Task: estimate the DFT (r2SCAN) result for CsKGe<sub>2</sub>Br<sub>6</sub> (Pm) (ε_[100] = -1%, uniaxial) (remark: doubtful).
Answer: hole mass (harmonic mean over directions) 2.390 m_e

Task: estimate the DFT (PBE) result for Na<sub>2</sub>AgSbO<sub>4</sub> (P-6m2).
Answer: density 4.535 g/cm³, mean distance to the nearest neighbour 2.119 Å, lattice constant a 3.762 Å, lattice constant c 10.15 Å and mean distance from the Ag site to its 3 nearest neighbours 2.172 Å

Task: estimate the DFT (PBEsol) result for the Rh-Co compound RhCo (P-6m2).
Answer: lattice constant a 2.619 Å, lattice constant c 4.141 Å, density 10.92 g/cm³, mean distance to the nearest neighbour 2.564 Å, shortest distance from Rh to its first shell of neighbours 2.564 Å and longest distance from Rh to its first shell of neighbours 2.619 Å

Q: What does r2SCAN+D3(BJ)-ATM+SOC give for W3MoS8 (P-6m2)?
A: The formation energy is -1.00 eV/atom.

Q: What does DFT (PBEsol) give for the thallium rubidium lead iodide TlRbPb<sub>2</sub>I<sub>6</sub> (P4/mmm) (remark: without LO-TO splitting)?
A: The highest zone-center phonon is 123 cm-1.

Task: estimate the DFT (LDA) result for rock-salt burnt lime (at a pressure of 0.5 GPa).
Answer: hole mass (harmonic mean over directions) 0.795 m_e

Q: What does DFT (PBEsol) give for TiW2NbC4 (Pmm2) (at 5 GPa)?
A: The density of states within about 0.2 eV of the Fermi level is 0.672 states/eV per atom.

Q: What does HSE06@PBE give for Zr<sub>2</sub>BiAs<sub>3</sub>S<sub>12</sub> (Pm)?
A: The calculated band gap is 1.24 eV.

Q: What does DFT (PBE) give for KTiPCl (R3m)?
A: The mean Fermi velocity is 0.999 10⁵ m/s and the largest spin moment on one atom is 0.671 μB.

Task: estimate the DFT (PBEsol) result for MnP-type PdSi (Pnma).
Answer: volume 14.6 Å³/atom
Experimentally, it has a volume of 14.51 Å³/atom (diffraction).

Task: estimate the DFT (PBEsol) result for the zirconium titanium molybdenum silicide ZrTi<sub>3</sub>Mo<sub>4</sub>Si<sub>8</sub> (C2) (ε_[100] = -0.75%, uniaxial).
Answer: longest distance from Mo to its first shell of neighbours 2.977 Å and mean transverse strain 0.276 %

Task: estimate the DFT (LDA) result for B4 zinc monoxide.
Answer: bulk modulus 162 GPa
Measurements on it find a bulk modulus of 143 GPa (hexagonal, polycrystal, 293 K).